formula  symmetry  system  theory  remark  result  measured
C7 Eu2 Gd1 V1  Cmcm  -  PBE+U  -  heat of formation 0.17 eV/atom  -
Ge1 Ru4 Si1  P-6m2  -  AM05  doubtful: it includes the strain energy of another functional's geometry  heat of formation -0.05 eV/atom  -
As1 Ir1 Ni1  P4/nmm  -  PET-OMat-S (machine-learned potential)  -  C44 42.83 GPa; polycrystalline Poisson's ratio ν (Hill average) 0.388; polycrystalline longitudinal sound velocity 4.532 km/s; S-wave velocity of the polycrystalline material 1.937 km/s; Debye temperature derived from elastic moduli 273.2 K  -
Mo1 Ta1 Te4  P-6m2  -  LDA  -  mean density of states in a window of roughly ±0.2 eV centred on E_F 0.548 states/eV per atom  -
monoclinic hafnium oxide  P21/c  -  SevenNet-l3i5+D3(BJ) (machine-learned potential)  -  heat of formation -3.63 eV/atom  formation enthalpy -1113 kJ/mol, or -3.845 eV/atom (monoclinic, 298 K)
Mg1 O2 Zn1  R3m  12 GPa  rigid-ion Morse (force field)  -  mean atomic volume 11.0 Å3/atom  -
B2 CoTi  -  -  revTPSS  -  theoretical electronic band gap 0.00 eV  band gap 0 eV (a metal, no gap)
YTaO4  P-4m2  -  LDA  -  directionally averaged hole effective mass (harmonic mean) 1.292 mₑ  -
Mo1 Se1 Te1  P-6m2  P-6m2 ordering, 7% unlike pairs  rev-vdW-DF2  -  volumetric mass density 7.327 g/cm^3; average nearest-neighbor distance 2.624 Å; lattice parameter along the a axis 3.417 Å; c 27.12 Å  -
MoS2  -  sheet, +0.8% uniaxial strain in its plane, at right angles to a shortest lattice vector  PBE  -  EA 4.35 eV  -
barium hydride  Fm-3m  -  LDA  doubtful: it includes the strain energy of another functional's geometry  ΔE (vs. Pnma phase) 68.20 meV per atom  -
Al4 Ni1 Pt3  R3  -  LAK  doubtful  mean density of states in a window of roughly ±0.2 eV centred on E_F 0.169 states/eV per atom  -
Cd3 Se2 Te1  P3m1  -  PBEsol  -  mean atomic volume 30.1 Å3/atom  -
Sn1 Ti3  Pm-3m  -0.75% strain applied along the [001] axis  SCAN  -  mean density of states in a window of roughly ±0.2 eV centred on E_F 1.205 states/eV per atom; mean Fermi speed 1.925 10⁵ m/s  -
AlN  F-43m  -  r2SCAN  doubtful  directionally averaged hole effective mass (harmonic mean) 0.682 mₑ  -
Ir2 O8 Ta1 W1  Cmm2  at the lattice parameters of TaNb2WO8  LDA  doubtful  mean density of states in a window of roughly ±0.4 eV centred on E_F 0.337 states/eV per atom  -
Hf1 O4 Zr1  P21  -  HSE06  -  theoretical minimum direct band gap 5.418 eV  -
beta-quartz silica  -  biaxial ε_∥ = -1%, (0001) plane  PET-OMat-S (machine-learned potential)  -  mean atomic volume 13.9 Å3/atom  unstrained SiO2 (P6222): volume 13.23 Å³/atom (diffraction)
VNiSi  P-62m  -  PET-OMat-S (machine-learned potential)  not the ground state  C44 134.6 GPa; polycrystalline Poisson's ratio ν (Hill average) 0.278; polycrystalline longitudinal sound velocity 7.139 km/s; S-wave velocity of the polycrystalline material 3.961 km/s; Debye temperature derived from elastic moduli 569.6 K  -
gallium(II) sulfide  R3m  at the lattice parameters of GaSe  PBE+D3(BJ)  -  theoretical electronic band gap 0.84 eV  GaS (3-layer polytype, R3m): band gap 2.53 eV (nanostructure, optical)
thallium bromide  -  2D slab, +0.8% equibiaxial in-plane strain  PBE  -  IP 5.50 eV  -
Ge2Si9C  P3m1  -  PET-MAD-S 1.6 (machine-learned potential)  -  K_0 93 GPa  -
spinel MnRh2O4  -  biaxial ε_∥ = -1.2%, (001) plane  CHGNet 0.3.0 (machine-learned potential)  -  mean atomic volume 11.9 Å3/atom  -
R8 germanium  -  biaxial ε_∥ = +1%, (0001) plane  PBE  -  theoretical electronic band gap 0.00 eV  -
bcc iron  Im-3m  -  r2SCAN  -  mean density of states in a window of roughly ±0.2 eV centred on E_F 0.750 states/eV per atom; mean Fermi speed 4.445 10⁵ m/s; spin polarization near E_F -67.00 %; Hill-averaged shear modulus G_H 66.05 GPa; E_Hill 176.5 GPa; C11 227.3 GPa  shear modulus 84 GPa (α, bcc), Young's modulus 210 GPa (α, 293 K), C11 237 GPa (α, bcc, single crystal, 298 K)
In1 Li1 Se1  P4/mmm  -  WC  -  mean density of states in a window of roughly ±0.2 eV centred on E_F 0.331 states/eV per atom  -
Hf1 Se8 Ti2 Zr1  Pmm2  +1.8% [100]/[010] shear strain  PBE+D3(BJ)  -  E_strained − E_unstrained 0.707 meV per atom; stress in shear 0.525 GPa  -
CuAu-ordered silver indium selenide  P-4m2  -  LDA  -  mean atomic volume 26.4 Å3/atom  AgInSe2 (I-42d): volume 27.00 Å³/atom (diffraction)
Ge2 Pd1 W1  P21  -  PET-OMat-S (machine-learned potential)  without LO-TO splitting  top zone-centre optical mode 254 cm⁻¹  -
Nb1 O4 Ti1  I-4m2  +1.12% [100]/[001] shear strain  MACE-MPA-0 (machine-learned potential)  -  E_strained − E_unstrained 0.181 meV per atom; stress in shear 0.430 GPa  -
Ag4 In4 S1 Se7  R3m  -  SevenNet-l3i5 (machine-learned potential)  -  K_0 58 GPa  -
Pb2 S3 Sn1  I4/mmm  -  SCAN  -  mean atomic volume 25.7 Å3/atom  -